Simulation summary

[GW (G0W0@PBE)] zinc-blende CdTe in F-43m, +3% biaxial strain in the (111) plane, other dimensions held: calculated band gap = 1.1 eV [lab value: unstrained CdTe (F-43m): band gap = 1.5 eV (single crystal, 300 K, photoacoustic absorption edge)]
[r2SCAN meta-GGA] Pb2Cd2SeTe3 in No. 47: volume = 30 Å³ per atom